Simulation summary

Within r²SCAN, Pt4Si7 (P63/mmc) is found to have a Wulff-shape surface energy Σγ_hkl A_hkl/ΣA_hkl of 1.04 J/m², an area fraction of the dominant facet family in the Wulff shape of 48 %, a Wulff shape flatness of 1.05, an elongation of the Wulff shape of 1, a Wulff shape sphericity Ψ of 0.92 and a formation energy of a 5-nanometer particle of -0.346 eV/atom.
Within HSE06, a neutral missing selenium atom in Sc2AlSiSe4 (P-3m1) (selenium chemical potential at its upper limit) is found to have a formation energy E_f of 3.92 eV.
Within r²SCAN, a (213)-oriented ordered Pt3Ge0.5Si0.5 surface (I-42m) is found to have a surface energy of 1.56 J/m².
W2MoS6 (Cmcm) was studied in r2SCAN+D4, where its formation enthalpy equals -0.95 eV/atom.
GdSc22AlTe12S24 (Pmm2) was studied in r2SCAN+rVV10, where its bulk modulus equals 56 GPa.
O vacancy in Y2Zr5O13 (P1) was studied in r2SCAN, against HSE06's band edges, where its oxygen vacancy donor level below the conduction band minimum equals 0.97 eV and its deepest defect level measured from the nearest band edge equals 0.97 eV.
a (001)-oriented RhPO4 surface (Cmcm) was studied in r²SCAN, where its surface energy equals 1.43 J/m².
Within HSE06, K2In2GeSe6 (Cc) is found to have a calculated bandgap energy of 2.12 eV.
Within r²SCAN, a (10-11)-oriented AcSi3 surface (R-3m) is found to have a surface energy of 0.65 J/m².
Within r2SCAN+rVV10, a (10-1)-oriented LiBi3O3SICl surface (P21/m) (remark: perhaps lowered by a distortion) is found to have a surface energy of 0.56 J/m².
Within r²SCAN, SrRh (Pnma) (remark: the magnetic order is undecided) is found to have a maximum on-site magnetic moment of 0.28 μB, a magnetization of 0.00 T, a magnitude of the spin polarisation P at the Fermi energy of 0.00 % and an E(lowest non-FM order) − E(FM) of -2 meV per magnetic atom.
a (332)-oriented Ta2Si surface (I4/mcm) was studied in r²SCAN, where its surface energy equals 2.77 J/m².
Within r²SCAN, BiGaO3 (R3c) is found to have an atomic volume of 12.1 Å³/atom.
Be9(SeO5)(SeO4)8 (P1) was studied in HSE06, where its calculated minimum direct energy gap equals 4.93 eV, its calculated band gap including spin-orbit coupling equals 4.93 eV, its calculated density equals 3.12 g/cm^3 and its E_hull (compound itself excluded from the hull) equals 43 meV per atom.
Within r²SCAN, Fe4Pt4Ge (I4/mmm) is found to have a maximum on-site magnetic moment of 3.11 μB, a magnetization of 1.20 T, a magnitude of the spin polarisation P at the Fermi energy of 45 % and an E(lowest non-FM order) − E(FM) of 21.1 meV per magnetic atom.
Within r²SCAN, Gd16MnSi7O40 (P1) is found to have a calculated density of 6.78 g/cm^3, an E_hull (compound itself excluded from the hull) of 19 meV per atom and an atomization energy per atom of 6.84 eV/atom.
EuMg3(BF4)8 (P-1) (element: Eu) was studied in r2SCAN+rVV10, where its main component V_zz of the europium EFG tensor equals -13.30 10²¹ V/m², its EFG asymmetry parameter η at Eu equals 0.99, its quadrupole coupling of ¹⁵¹Eu equals 290.5 MHz and its frequency of ¹⁵¹Eu's highest NQR line equals 77 MHz.
Within HSE06, Mg2GeO4 (Imma) is found to have a formation enthalpy of -2.38 eV/atom.
Within r2SCAN+rVV10, Sc5Ti3N8 (R-3m) is found to have an atomic volume of 10.5 Å³/atom.
Within HSE06, PdO2 (Pnma) is found to have a calculated minimum direct energy gap of 2.38 eV.
Within r²SCAN, Ba2Mo2O4(OH)F7 (P1) is found to have a bulk modulus of 39 GPa.
HfGa23Al8Sb32 (Imm2) was studied in r2SCAN+rVV10 (remark: the magnetic order is undecided), where its maximum on-site magnetic moment equals 0.34 μB, its magnetization equals 0.00 T, its magnitude of the spin polarisation P at the Fermi energy equals 0.00 % and its E(lowest non-FM order) − E(FM) equals -3 meV per magnetic atom.
Within r2SCAN+rVV10, a (001)-oriented InIr3Te2S3 surface (P212121) (remark: may be polar) is found to have a surface energy of 1.17 J/m².
InAl4Sb5 (Imm2) was studied in r2SCAN+rVV10, where its formation enthalpy equals -0.23 eV/atom.
WMo4Si3 (I4/mcm) was studied in r²SCAN, where its calculated bandgap energy equals 0.00 eV.
Within r2SCAN+rVV10, scheelite-type ScVO4 (I41/a) is found to have a calculated density of 4.29 g/cm^3, an E_hull (compound itself excluded from the hull) of 9 meV per atom and an atomization energy per atom of 6.58 eV/atom. Experimentally, ScVO4 (I41/amd) has a density of 3600 kg/m³, or 3.6 g/cm³.
Within r²SCAN, Ba3C12O2 (P-3m1) is found to have a calculated density of 4.06 g/cm^3, an E_hull (compound itself excluded from the hull) of 41 meV per atom, an atomization energy per atom of 6.74 eV/atom and a D(E_F) of 0.21 per eV per atom.
Li2GeSe3 (Cmc21) was studied in r2SCAN+rVV10, where its lowest hole effective mass in any crystal direction equals 0.31 mₑ, its maximum eigenvalue of the hole effective-mass tensor equals 3.03 mₑ, its splitting between the spin-up and spin-down valence band maxima equals 0.00 eV and its vertical energy spacing from the valence band edge to the next band below equals 0.24 eV.
Within r²SCAN, a (102)-oriented CuAl2VN4 surface (I-42m) is found to have a surface energy of 2.30 J/m².
ZnV2O6 (P42/mnm) was studied in r2SCAN+rVV10, where its calculated bandgap energy equals 0.79 eV. Experimentally, ZnV2O6 (C2/m) has a band gap of 2.09 eV (powder, diffuse reflectance).
ScBeAlC2 (P3m1) was studied in r²SCAN, where its magnetization M equals 0.00 μB/atom.
Within r2SCAN+rVV10, Tl11AgSr12Br24Cl12 (Imm2) is found to have an atomic volume of 32.9 Å³/atom.